First-principles data

Compound; Space group; System; Method; Remark; Result; experiment
stannite copper iron tin sulfide; -; -; DFT-r2SCAN; doubtful: it includes the strain energy of another functional's geometry; formation energy -0.5 eV/atom; formation enthalpy -417.3 kJ/mol (298.15 K, calorimetry of reaction from binary sulfides)
fcc thallium metal; -; -; DFT-PBE; -; "density of states within about 0.2 eV of the Fermi level 0.532 states/eV per atom; mean Fermi velocity 11.75 10⁵ m/s"; -
Ba3GeO5; No. 140; +1.5% equibiaxial strain in (001), other strain components zero; DFT-PBE; -; "energy relative to the unstrained cell 3.144 meV/atom; mean in-plane stress, positive in tension 1.989 GPa"; -
1T-tin(IV) sulfide; -; -3.6% strain applied along the [1-100] axis; HSE06@PBE; -; calculated band gap 1.8 eV; unstrained SnS2 (berndtite, P-3m1): band gap 2.1 eV